{"formula": "Ga3Pd2La", "sg": "P6/mmm, #191", "xc": "GGA-PBEsol", "cell volume per atom [Å³/atom]": 17.9, "experimental value": "volume 18.29 Å³/atom (diffraction)"}
{"formula": "NbTa2Si2", "sg": "P4/mbm, #127", "xc": "PET-OMAD-S (machine-learned potential)", "cell volume per atom [Å³/atom]": 15.5}
{"formula": "RbCO3", "sg": "R-3c, #167", "xc": "HISS", "cell volume per atom [Å³/atom]": 20.4, "experimental value": "RbCO3 (P21/c): volume 15.37 Å³/atom (diffraction)"}
{"formula": "V6N2O", "sg": "P-31m", "xc": "r²SCAN", "cell volume per atom [Å³/atom]": 10.4}